Within PBE, the (010) surface of Sc<sub>2</sub>YN<sub>3</sub> (space group C2/m, monoclinic) (14.8 Å film) is found to have an electron affinity of 2.69 eV.
B20 BeAu was studied in PBE+SOC (remark: doubtful: it includes the strain energy of another functional's geometry), where its E<sub>form</sub> equals -0.17 eV per atom.
Within WC, an isolated sheet of ordered CrI<sub>2.5</sub>Cl<sub>0.5</sub> (remark: doubtful) is found to have an IP of 5.94 eV.
When undoped CdCr2Se4 (Fd-3m) is measured, the band gap is 1.16 eV (20 K). A neutral Cd-on-Cr antisite in spinel CdCr2Se4 (space group Fd-3m) (28-atom cell) was studied in HSE06, where its computed widest DOS gap near the Fermi level E<sub>F</sub> equals 0.749 eV, its computed energy gap between occupied and unoccupied states equals 0.000 eV, its net spin magnetisation per cell equals 20 μ_B and its maximum atom-resolved spin moment equals 3.181 μ_B.
The (11-20) surface of AlInScN<sub>3</sub> (space group P3m1, trigonal) (6.2 Å film) was studied in PBEsol, where its computed minimum direct energy gap equals 0.331 eV.
Within PBE, the (110) surface of ordered TiGa<sub>0.5</sub>Al<sub>0.5</sub> (space group Pmmm, orthorhombic) (4.6 Å film) is found to have a γ<sub>surf</sub> of 1.68 J/m^2.
Nb<sub>2</sub>Ta<sub>2</sub>Sr<sub>2</sub>Ba<sub>3</sub>O<sub>15</sub> (space group P3m1, trigonal) was studied in PBEsol, where its harmonic mean of the directional hole effective masses equals 1.474 mₑ and its maximum zone-centre phonon frequency ω<sub>max</sub> of the modelled cell equals 853.0 cm-1.
The (100) surface of matlockite-type BaFCl (8.9 Å film) was studied in LDA, where its electron affinity equals 1.54 eV.
Within PBEsol+U, the (001) surface of VTaO<sub>5</sub> (space group P2<sub>1</sub>/m, monoclinic) (12.4 Å film) is found to have an IP of 5.59 eV.
The (11-20) surface of AlCu (space group R-3m) (8.3 Å film) was studied in PET-OMAD-S (machine-learned potential), where its γ<sub>surf</sub> equals 1.39 J/m^2.
Within r²SCAN+rVV10, the (11-20) surface of ordered Sn<sub>0.25</sub>Ge<sub>0.75</sub> (space group R3m, rhombohedral) (4.2 Å film, hydrogen-capped) is found to have an electron affinity of 3.09 eV.
ordered Ge<sub>1.5</sub>Si<sub>1.5</sub>N<sub>4</sub> (space group R3, rhombohedral) was studied in PBEsol, where its computed widest DOS gap near the Fermi level E<sub>F</sub> equals 2.939 eV and its computed energy gap between occupied and unoccupied states equals 2.939 eV.
Within PBE, the (100) surface of ordered PbS<sub>0.8</sub>Se<sub>0.2</sub> (space group C2/m, monoclinic) (12.3 Å film) is found to have a computed energy band gap of 1.00 eV.
Within LDA, SnSi<sub>2</sub>Ge<sub>3</sub> (space group I-4m2, tetragonal) is found to have a computed widest DOS gap near the Fermi level E<sub>F</sub> of 0.242 eV and a computed energy gap between occupied and unoccupied states of 0.242 eV.
When Cu2O (cuprite, Pn-3m) is measured, the electron affinity is 3.1 eV (300 K, approximate value). Within r2SCAN, the (111) surface of Cu2O (space group Pn-3m) (4.8 Å film) is found to have an electron affinity of 4.32 eV.
Within PBE, a neutral vacancy on the niobium sublattice in a sheet of WNbS<sub>3</sub>Se (36-atom cell, from the pure elements) is found to have a formation enthalpy of 6.55 eV.